DFT results

LDA gives Cr2CO in R-3m, rhombohedral (remark: not the ground state) a total magnetic moment per atom of 0.35 μ_B/atom.
PBEsol predicts that BaH2 in Pnma (+2.4% uniaxial strain along [100]) has a V/N of 17.7 Å3/atom. Experimentally, unstrained BaH2 (Pnma) has a volume of 18.54 Å³/atom (diffraction).
r2SCAN gives Ba2CoMoO6 in Fm-3m (+1% biaxial strain in the (001) plane) (remark: doubtful: the cells may differ in a second way, such as a distortion that only some of them made, so their differences needn't come from the stated change) a density ρ of 6.654 g cm⁻³, a mean nearest-neighbor separation of 2.126 Å, a shortest bond length from Mo to its first coordination sphere of 1.934 Å, a d_max from Mo to its first coordination shell of 1.946 Å and a (001) out-of-plane strain of -1.685 %.
PBEsol gives B2 GaNi a V/N of 12.0 Å3/atom. When it is measured, the volume is 12.09 Å³/atom (diffraction).
PBE predicts that B3 AlAs (ε_[001] = -1.2%, uniaxial) has a CBM effective mass of 0.33 m0. In experiments on unstrained AlAs (F-43m), the electron mass is 0.71 m_e (density-of-states, X minimum).
MACE-MPA-0 (machine-learned potential) predicts that Ga3P2Sb in Imm2 has a bulk modulus of 68 GPa.
PET-OMat-S+D3(BJ) (machine-learned potential) gives AlB6N7 in Fmm2 a V/N of 9.2 Å3/atom.
PET-OMAD-S (machine-learned potential) gives In4GaAs5 in I-4m2 a GH of 25.53 GPa, a Young's modulus E in the Hill approximation of 66.09 GPa, an elastic stiffness c11 of 93.09 GPa, an elastic stiffness c12 of 23.69 GPa, an elastic stiffness c13 of 43.37 GPa and an elastic stiffness c33 of 75.60 GPa.
r2SCAN gives Ga8P3NAs4 in R3m (remark: without LO-TO splitting) a maximum zone-center phonon frequency (no LO-TO splitting) of 433 1/cm.
LAK gives NdOBr in P4/nmm, tetragonal (remark: not the ground state) a total magnetic moment per atom of 1.00 μ_B/atom.
r2SCAN+rVV10 predicts that AlAgRuW in F-43m, cubic (remark: doubtful: it includes the strain energy of another functional's geometry) has a formation energy of 0.20 eV/atom.
PBE+D3(BJ) gives zinc blende GaP a Poisson's ratio νH in the Hill approximation of 0.235, a Vickers hardness HV from an empirical formula of 8.023 GPa, a polycrystalline P-wave velocity of 6.112 km/s, a transverse wave speed cT in a polycrystalline solid of 3.597 km/s and an elastic Debye temperature θD of 434.7 K. Experiment gives it a Poisson's ratio of 0.31 (single crystal), a Knoop hardness of 8.34 GPa, a longitudinal speed of sound of 6.32 km/s (298 K), a transverse speed of sound of 3.75 km/s and a Debye temperature of 460 K (cubic).
PBEsol gives ordered Ga0.5Al0.5As0.5Sb0.5 in Pmm2, orthorhombic a GH of 34.13 GPa, a Young's modulus E in the Hill approximation of 86.10 GPa, a Poisson's ratio νH in the Hill approximation of 0.261, a Vickers hardness HV from an empirical formula of 5.153 GPa, a polycrystalline P-wave velocity of 4.731 km/s and a transverse wave speed cT in a polycrystalline solid of 2.689 km/s.
PET-OMat-S (machine-learned potential) predicts that ordered Al2P0.5Sb0.5Bi in Pmm2, orthorhombic has a formation energy of -0.07 eV/atom.
optB88-vdW gives Cd4Mg2Se3Te3 in P3m1, trigonal (at 3 GPa) a computed Eg (direct) of 0.644 eV.
PBEsol gives CaC2-type BaO2 (+1.6% (100) biaxial strain, out-of-plane dimension fixed) a computed Eg (direct) of 2.104 eV.
r2SCAN gives MgGeN2 in P3m1, trigonal (at 6 GPa) a computed Eg (direct) of 0.821 eV. In the lab, MgGeN2 (Pna21) shows a band gap of 4.28 eV (film, optical transmittance).
PBEsol gives CuMgO2 in Pmn2_1, orthorhombic a V/N of 11.5 Å3/atom.
PBEsol gives cubic TaKO3 (+2.4% (111) biaxial strain, out-of-plane dimension fixed) (remark: doubtful) a reciprocal of the direction-averaged inverse hole effective mass of 1.512 m0.
PBE predicts that an atomically thin sheet of CrCl3 (remark: without LO-TO splitting) has a maximum zone-center phonon frequency (no LO-TO splitting) of 385 1/cm.
LAK predicts that diamond-cubic Ge has a bulk modulus of 63 GPa. In the lab, Ge (Fd-3m) shows a bulk modulus of 77.2 GPa.
PET-OMat-S (machine-learned potential) predicts that CoPdGe in P4/nmm has an elastic stiffness c44 of 42.95 GPa, a Poisson's ratio νH in the Hill approximation of 0.364, a polycrystalline P-wave velocity of 4.803 km/s, a transverse wave speed cT in a polycrystalline solid of 2.218 km/s and an elastic Debye temperature θD of 309.7 K.
HSEsol gives AgCl in P6_3mc, hexagonal a computed E_gap of 2.50 eV. As measured, AgCl (Fm-3m) has a band gap of 3.25 eV.
LDA gives Ga3AlSb4 in Fmm2 a density ρ of 5.353 g cm⁻³ and a mean nearest-neighbor separation of 2.626 Å.
PBEsol predicts that Sn2Cu2CeLa in P-6m2, hexagonal has a unit-cell edge length a of 4.526 Å, a c-axis lattice parameter of 15.64 Å, a density ρ of 7.702 g cm⁻³ and a mean nearest-neighbor separation of 2.807 Å.
PET-MAD-S 1.6 (machine-learned potential) predicts that BaFe2Al9 in P6/mmm (-1% biaxial strain in the (0001) plane) has a strain energy per atom of 1.749 meV atom⁻¹ and an average of the two in-plane principal stresses (tension taken as positive) of -1.567 GPa.
PBE+U gives HfCoLi2F8 in I-4, tetragonal a formation energy of -3.40 eV/atom.
PBEsol predicts that FeTiLa2O6 in R-3, rhombohedral (+2% (0001) biaxial strain, out-of-plane dimension fixed) has a total magnetic moment per atom of 0.40 μ_B/atom.
MACE-MPA-0 (machine-learned potential) gives InScO3 in C2/m, monoclinic (remark: without LO-TO splitting) a maximum zone-center phonon frequency (no LO-TO splitting) of 617 1/cm.
Stillinger-Weber (force field) predicts that ordered Hg0.5Zn0.5S in Cm, monoclinic (+1.6% (001) biaxial strain) has a strain energy per atom of 3.482 meV atom⁻¹ and an average of the two in-plane principal stresses (tension taken as positive) of 1.569 GPa.
HSEsol predicts that Ge2SbAlTe5 in P3m1 has a computed E_gap of 0.00 eV.
GW (G0W0@PBE) predicts that CSi3O8 in Cmmm has a computed Eg (direct) of 4.146 eV.